{"formula": "CuY2KS4", "sg": "Cmcm, no. 63", "xc": "r²SCANh", "calculated electronic band gap [eV]": 1.8}
{"formula": "MoWTa", "sg": "Fmm2, no. 42", "case": "-3% uniaxial strain parallel to [100]", "xc": "PET-OMat-S (machine-learned potential)", "strain-induced change in total energy [meV atom⁻¹]": 14.37, "uniaxial stress σ (positive in tension) [GPa]": -9.366}
{"formula": "HgCa2Sb", "sg": "Fm-3m, no. 225", "case": "ε_biax = +2% in the (111) plane", "xc": "DFT (PBEsol)", "mean density of states in a window of roughly ±0.2 eV centred on EF [states/eV per atom]": 0.762, "average vF [10⁵ m/s]": 5.589, "avg. in-plane stress (+ = tension) [GPa]": 1.383}
{"formula": "CdSnO3", "sg": "C2/m", "xc": "DFT (PBEsol)", "formation energy per atom [eV per atom]": -1.4}
{"formula": "HgNiF3", "sg": "Pm-3m, no. 221", "xc": "MACE-MPA-0 (machine-learned potential)", "lowest ω_opt(Γ) (< 0 if imaginary) [cm⁻¹]": 49.11}
{"formula": "Al2FeLa3O9", "sg": "P4/mmm, no. 123", "xc": "DFT (PBEsol)", "magnetization M [μB/atom]": 0.2}
{"formula": "wolframite WNiO4", "case": "-2.4% uniaxial strain parallel to [001]", "xc": "DFT (r2SCAN)", "effective mass of electrons [m_0]": 1.12}
{"formula": "Cr2GaCuSe6", "sg": "R3, no. 146", "xc": "DFT (PBEsol)", "mean density of states in a window of roughly ±0.2 eV centred on EF [states/eV per atom]": 0.343, "spin polarization near EF [%]": 54.14, "largest single-site spin moment (m_max) [μB]": 2.530}
{"formula": "NiCo3Si8", "sg": "R-3m, no. 166", "case": "uniaxial ε_[11-20] = +1%, ε⊥ = 0", "xc": "DFT (PBE)", "mean density of states in a window of roughly ±0.4 eV centred on EF [states/eV per atom]": 0.284, "strain-induced change in total energy [meV atom⁻¹]": 1.082, "uniaxial stress σ (positive in tension) [GPa]": 2.777}
{"formula": "Ni2AuAg", "sg": "Pmm2", "xc": "MACE-MPA-0 (machine-learned potential)", "bulk elastic modulus [GPa]": 130}
{"formula": "Ge7C", "sg": "Amm2, no. 38", "xc": "SevenNet-l3i5 (machine-learned potential)", "remark": "without LO-TO splitting", "highest-frequency Γ mode without LO–TO splitting [cm⁻¹]": 493}
{"formula": "AlGaBP3", "sg": "P63mc, no. 186", "xc": "PBE+D3(BJ)", "ρ_calc [g cm⁻³]": 3.530, "average nearest-neighbor distance ⟨dNN⟩ [Å]": 2.201, "unit cell dimension a [Å]": 3.365, "cell parameter along the c axis [Å]": 19.24, "avg. NN distance at the P site (3 neighbors) [Å]": 2.232}
{"formula": "C15 Al2Y", "case": "ε_biax = +1% in the (001) plane", "xc": "PET-MAD-S 1.6 (machine-learned potential)", "cell volume per atom [A^3/atom]": 21}
{"formula": "IrPtAl2", "sg": "P4/mmm", "case": "+3% biaxial strain in the (001) plane", "xc": "SevenNet-0 (machine-learned potential)", "cell volume per atom [A^3/atom]": 14}
{"formula": "ZrHf2S6", "case": "free-standing 2D crystal, isotropic in-plane strain of +0.75%", "xc": "HSEsol", "calculated minimum direct band gap [eV]": 2.091}
{"formula": "anatase-type ZrO2", "xc": "hybrid DFT (HSE06)", "calculated electronic band gap [eV]": 5.5, "expt.": "ZrO2 (phase not stated): band gap 5.6 eV"}
{"formula": "WTaSe4", "sg": "P-6m2, no. 187", "xc": "rev-vdW-DF2", "unit cell dimension a [Å]": 3.376, "cell parameter along the c axis [Å]": 12.97, "ρ_calc [g cm⁻³]": 8.831, "average nearest-neighbor distance ⟨dNN⟩ [Å]": 2.575, "shortest bond length from Se to its first coordination sphere [Å]": 2.560, "maximum distance from Se to its first-shell neighbors [Å]": 2.591, "expt.": "W0.50Ta0.50Se2 (alloy, CdCl2 type, R-3m): density 8.999 g/cm³ (powder, X-ray density)"}
{"formula": "Mn3Co4Fe7", "sg": "P4/mmm, no. 123", "xc": "DFT (PBE)", "unit cell dimension a [Å]": 2.833, "cell parameter along the c axis [Å]": 19.91, "ρ_calc [g cm⁻³]": 8.225, "average nearest-neighbor distance ⟨dNN⟩ [Å]": 2.446}
{"formula": "Pt7Si4", "sg": "P-6m2, no. 187", "xc": "rSCAN", "mean density of states in a window of roughly ±0.4 eV centred on EF [states/eV per atom]": 0.358}
{"formula": "Ge5Si", "sg": "P-3m1, no. 164", "xc": "DFT (PBEsol)", "Debye temperature from elastic constants [K]": 384.0}
{"formula": "delafossite RhCuO2", "case": "ε_biax = -1.5% in the (0001) plane", "xc": "SevenNet-0 (machine-learned potential)", "cell volume per atom [A^3/atom]": 12, "expt.": "unstrained RhCuO2 (R-3m): volume 11.71 Å³/atom (diffraction)"}
{"formula": "GaAuLi2", "sg": "F-43m, no. 216", "xc": "PET-MAD-S 1.6 (machine-learned potential)", "cell volume per atom [A^3/atom]": 15, "expt.": "volume 14.81 Å³/atom (diffraction)"}
{"formula": "GaInO3", "sg": "Cm, no. 8", "case": "ε_biax = +1.5% in the (100) plane", "xc": "DFT (PBE)", "unit cell dimension a [Å]": 12.27, "b-axis length [Å]": 3.274, "cell parameter along the c axis [Å]": 6.542, "ρ_calc [g cm⁻³]": 6.126, "average nearest-neighbor distance ⟨dNN⟩ [Å]": 1.984, "shortest bond length from Ga to its first coordination sphere [Å]": 1.905}
{"formula": "AlGaN2", "sg": "P3m1, no. 156", "xc": "hybrid DFT (HSE06)", "calculated minimum direct band gap [eV]": 3.909}
{"formula": "HgPbSSe", "sg": "P-6m2, no. 187", "xc": "r²SCAN+D3(BJ)", "remark": "doubtful: it includes the strain energy of another functional's geometry", "formation energy per atom [eV per atom]": -0.2}
{"formula": "CdCaCl4", "sg": "C2/m, no. 12", "xc": "PBEsol+D3", "remark": "without LO-TO splitting", "highest-frequency Γ mode without LO–TO splitting [cm⁻¹]": 272}
{"formula": "WVO5", "sg": "I4mm, no. 107", "xc": "DFT (r2SCAN)", "remark": "doubtful: it includes the strain energy of another functional's geometry", "formation energy per atom [eV per atom]": -2.3}
{"formula": "PbCsI3", "sg": "P4/mbm, no. 127", "case": "ε_biax = -2% in the (001) plane", "xc": "DFT (PBE)", "unit cell dimension a [Å]": 8.662, "cell parameter along the c axis [Å]": 6.577, "ρ_calc [g cm⁻³]": 4.851, "average nearest-neighbor distance ⟨dNN⟩ [Å]": 3.359, "shortest bond length from I to its first coordination sphere [Å]": 3.188, "maximum distance from I to its first-shell neighbors [Å]": 3.288, "expt.": "unstrained PbCsI3 (β, tetragonal perovskite, P4/mbm): a = 8.827, c = 6.299 Å (high-temperature phase)"}
{"formula": "CSi3", "sg": "P3m1", "xc": "DFT-LDA", "lowest ω_opt(Γ) (< 0 if imaginary) [cm⁻¹]": 134.7}
{"formula": "SnCd2MgO4", "sg": "Amm2, no. 38", "case": "+2% uniaxial strain parallel to [010]", "xc": "r²SCAN+D3(BJ)", "maximum distance from Mg to its first-shell neighbors [Å]": 2.034, "average transverse strain [%]": -0.560}
{"formula": "GaInSe2", "sg": "P-6m2, no. 187", "xc": "r²SCAN+D3(BJ)", "calculated electronic band gap [eV]": 1.0}
{"formula": "TiVC2", "sg": "P4/mmm", "xc": "DFT (PBEsol)", "lowest ω_opt(Γ) (< 0 if imaginary) [cm⁻¹]": 290.6}